We ran DFT (PBEsol) on Ru₂TaZrBa₄O₁₂ (No. 166) (-1% (0001) biaxial strain) and found that its average volume per atom is 13.8 Å^3/atom.
We ran N12 on NiFeZr₄Sb₂ (No. 6) (same cell size and shape as Zr₄FeNiAs₂) and found that its theoretical band gap is 0.00 eV.
We ran DFT (PBEsol) on Ga₅NPAs₃ (No. 8) (external pressure of 4 GPa) and found that its average volume per atom is 18.6 Å^3/atom.
When Al₂GeSe (No. 122) (external pressure of 4 GPa) is calculated with DFT (r2SCAN), the a-axis length is 5.611 Å, the cell parameter along the c axis is 11.36 Å, the density is 3.818 g/cm^3, the average nearest-neighbor distance is 2.414 Å and the average Se-site bond length (4 nearest neighbors) is 2.494 Å.
We ran DFT (r2SCAN) on CuGe₄Se₃Te₂ (No. 107) (external pressure of 4 GPa) and found that its a-axis length is 3.931 Å, its cell parameter along the c axis is 27.98 Å, its density is 6.501 g/cm^3, its average nearest-neighbor distance is 2.588 Å, its smallest first-neighbour distance of copper is 2.605 Å and its maximum distance from Cu to its first-shell neighbors is 2.779 Å.
When NpRh2Si2 (I4/mmm) is calculated with OFR2, the average volume per atom is 16.2 Å^3/atom.
We ran SevenNet-l3i5 (machine-learned potential) on ZrHf (No. 187) (+1% (0001) biaxial strain) (remark: without LO-TO splitting) and found that its maximum zone-center phonon frequency (no LO-TO splitting) is 112 cm⁻¹.
We ran DFT (PBEsol) on WFeRu6 (P4/mmm) (+2.25% shear strain between [001] and [110]) (remark: not the ground state) and found that its average nearest-neighbor distance is 2.604 Å, its smallest first-neighbour distance of ruthenium is 2.577 Å and its maximum distance from Ru to its first-shell neighbors is 2.756 Å.
When CdSnGePAs (P1) is calculated with DFT (PBEsol), the bulk modulus B is 59 GPa.
We ran hybrid DFT (HSE06) on La3Cu2Ga4 (C2/m) and found that its enthalpy of formation is -0.61 eV per atom.
We ran PET-MAD-S 1.6 (machine-learned potential) on CZGS (No. 40) and found that its average volume per atom is 18.9 Å^3/atom.
We ran DFT (r2SCAN) on TiNb3Co7Cu (R3m) (-4.5% uniaxial strain along [11-20]) and found that its a-axis length is 4.738 Å, its cell parameter along the c axis is 23.31 Å, its density is 9.111 g/cm^3, its average nearest-neighbor distance is 2.402 Å, its smallest first-neighbour distance of titanium is 2.632 Å and its maximum distance from Ti to its first-shell neighbors is 2.901 Å.
When GaNb₄C₂ (No. 166) is calculated with PET-MAD-S 1.6 (machine-learned potential), the G_VRH is 84.90 GPa, the modulus of elasticity (Hill average) is 220.2 GPa, the elastic modulus C11 is 319.1 GPa, the elastic modulus C12 is 101.6 GPa, the elastic modulus C13 is 117.6 GPa and the elastic modulus C33 is 313.4 GPa.
We ran DFT-LDA on IrRu₅Nb₂ (No. 47) and found that its theoretical band gap is 0.00 eV.
When platinum monoboride (No. 139) (+5.4% shear, axes [110] and [001]) is calculated with DFT (PBEsol), the theoretical band gap is 0.00 eV.
We ran MS-B86bl on In₄AuPd₅ (No. 123) (remark: doubtful: it includes the strain energy of another functional's geometry) and found that its enthalpy of formation is -0.47 eV per atom.
We ran PET-MAD-S 1.6 (machine-learned potential) on barium molybdate (No. 141) and found that its elastic modulus C44 is 13.99 GPa, its Poisson's ratio ν_H in the Hill approximation is 0.348, its polycrystalline longitudinal sound velocity is 4.409 km s⁻¹, its S-wave velocity of the polycrystalline material is 2.131 km s⁻¹ and its elastic-constant Debye temperature T_D is 267.0 K. In experiments on BaMoO4 (I41/a), the Debye temperature is 295 K (calorimetric, relaxation calorimetry at very low temperatures).
We ran DFT (r2SCAN) on GaInSb₂ (No. 166) and found that its average volume per atom is 25.9 Å^3/atom.
When ScNaTe₂ (No. 166) is calculated with hybrid DFT (HSE06), the energy at which optical absorption first reaches 10 per micrometre is 2.304 eV, the reflectivity at 589 nm is 29.52 %, the 589 nm refractive index is 3.378, the k (589 nm) is 0.062, the 193 nm refractive index is 1.877 and the k (193 nm) is 1.259.
We ran DFT (r2SCAN) on Bi₄CrTe₇ (No. 12) (-1.6% (010) biaxial strain) and found that its average volume per atom is 33.5 Å^3/atom.
When C₁₃H₉NSe (No. 19) is calculated with r2SCAN+D3(BJ), the maximum distance from C to its first-shell neighbors is 1.451 Å.
We ran DFT (r2SCAN) on HgCd₃SeS₃ (No. 46) and found that its harmonic mean of the directional hole effective masses is 0.231 m0 and its E − E(Amm2 ordering) is 3.309 meV atom⁻¹.
When Ti8Si2C3N (Cm) is calculated with DFT (r2SCAN), the density of electronic states g(E) within roughly 0.4 eV on either side of the Fermi level is 0.441 states/eV per atom.
When ScNdSb (No. 139) is calculated with DFT (PBEsol), the average volume per atom is 26.7 Å^3/atom.